| Formula | Space group | System | Functional | Computed largest energy gap near the Fermi level [eV] | Computed energy gap between occupied and unoccupied states [eV] | measured |
|---|---|---|---|---|---|---|
| silicon (Si) | I4₁/amd | at a (001) biaxial strain of -0.8% | r2SCAN | 0.718 | 0.718 | unstrained Si (diamond cubic, Fd-3m): band gap = 1.12 eV (300 K, absorptance spectroscopy with Tauc analysis) |
| strontium hafnium oxide Sr₂HfO₄ | Pbam | Ba substitutional on Sr, on 1 of 8 sublattice sites | HSE06@PBE | 4.991 | 4.991 | - |
| niobium(V) oxychloride (NbOCl₃) | P4̄2₁m | - | HSE06 | 4.068 | 4.068 | - |
| LiGe₂N₃ | Cmc2₁ | - | LDA | 3.048 | 3.048 | band gap = 4.16 eV |